First-principles data

Q: What does SevenNet-0 (machine-learned potential) give for Fe4Mn2SiGe (P4/mmm, tetragonal)?
A: The incompressibility is 212 GPa.

Task: estimate the DFT (r2SCAN) result for DyKO2 (R-3m, rhombohedral).
Answer: volume per atom 16 Å^3/atom

Task: estimate the DFT (PBEsol) result for Ag4SrGe3 (P4/mmm, tetragonal).
Answer: E_form -0.2 eV atom⁻¹

Task: estimate the r²SCAN+D4 result for C4H8N10O8 (P-1) (remark: doubtful).
Answer: directionally averaged hole effective mass (harmonic mean) 6.840 m_e

Task: estimate the WC result for In2AuNi5 (I4/mmm, tetragonal) (remark: doubtful).
Answer: near-EF spin polarization -18.55 %

Task: estimate the DFT (LDA) result for In2Ru (P4/mmm, tetragonal).
Answer: DOS near EF (about ±0.4 eV) 0.483 states/eV per atom

Q: What does MS2 give for D03 Fe3Ge (+1.5% uniaxial strain along [111], other dimensions held)?
A: The DOS near EF (about ±0.2 eV) is 0.811 states/eV per atom, the average electron speed at the Fermi level is 3.371 10⁵ m/s, the near-EF spin polarization is -30.66 %, the max. atomic spin moment ms is 2.430 μ_B, the ΔE vs. the undeformed cell is 2.494 meV/atom and the uniaxial stress (tension positive) is 1.687 GPa.
When unstrained Fe3Ge (Pm-3m) is measured, the ordered moment is 2.2 μB (for Fe, magnetization and Mossbauer spectroscopy).

Task: estimate the DFT (PBEsol) result for AuBa2LiAs2 (P-6m2, hexagonal).
Answer: density 6.602 g/cc, avg. NN distance rNN 2.891 Å, a 4.543 Å, c-axis lattice parameter 8.842 Å and average of the 3 shortest interatomic distances from the Au site 2.623 Å

Q: What does DFT (PBEsol) give for Zn2Pb2SeTe3 (P-4m2, tetragonal) (at 1.5 GPa)?
A: The volume per atom is 32 Å^3/atom.

Q: What does LDA (VWN) give for Rh5Os4 (I4/mmm, tetragonal) (on the lattice of Os4Pt5)?
A: The DOS near EF (about ±0.2 eV) is 0.902 states/eV per atom.

Task: estimate the WC result for NiHfGe2 (Pmn21, orthorhombic) (+1.5% biaxial strain in the (100) plane).
Answer: DOS near EF (about ±0.2 eV) 0.420 states/eV per atom

Task: estimate the DFT (r2SCAN) result for AlCuSe2 (P42/m, tetragonal).
Answer: directionally averaged hole effective mass (harmonic mean) 0.959 m_e, Voigt–Reuss–Hill shear modulus 6.93 GPa, VRH-averaged elastic modulus E 17.72 GPa, second-order elastic constant C11 19.72 GPa and second-order elastic constant C12 8.22 GPa